DFT results

Compound; Space group; Case; measured; Functional; Remark; Average volume per atom [Å3/atom]
orthorhombic Ge₃Rh₂Zn; Fmm2; -; -; AM05; -; 15.3
trigonal HgSTeZn; P3m1; -; -; Stillinger-Weber (force field); -; 26.6
orthorhombic Cs₂CuNbSe₄; Fddd; uniaxial [001] strain of +3%; unstrained Cs2CuNbSe4 (Fddd): volume 33.39 Å³/atom (293 K, diffraction); PET-OMat-S (machine-learned potential); -; 36.1
1T-tantalum(IV) selenide; P-3m1; -; TaSe2 (P63/mmc): volume 21.67 Å³/atom (diffraction); DFT (LDA); -; 20.3
tetragonal dizirconium silicide; I4/mcm; -; volume 19.29 Å³/atom (diffraction); PET-MAD-S 1.6 (machine-learned potential); -; 19.6
rhombohedral Sb₂Se₂Te; R-3m; +1% biaxial strain parallel to (0001); unstrained Sb2Se2Te (R3m): volume 28.79 Å³/atom (diffraction); DFT (LDA); -; 27.6
PbTiO2Te; P4/mmm; -; -; DFT (PBEsol); -; 18.1
hexagonal Mo₂ReS₈W; P-6m2; -; -; GFN1-xTB (tight binding); doubtful: it relaxed to a cell whose proportions differ from the given one's by over 8%; 17.5
Ge3N4; P31c; +3% biaxial strain in the (11-20) plane; -; CHGNet 0.3.0 (machine-learned potential); -; 13.1
MoSSe; P-6m2; -0.5% uniaxial strain along [0001]; -; PBE+D3(BJ); -; 18.3
orthorhombic O₉Pb₃SnZr₂; Cmmm; -; -; WC; -; 14.2
orthorhombic LaLiO₆Ru₂; Imm2; -; -; DFT (r2SCAN); -; 11.4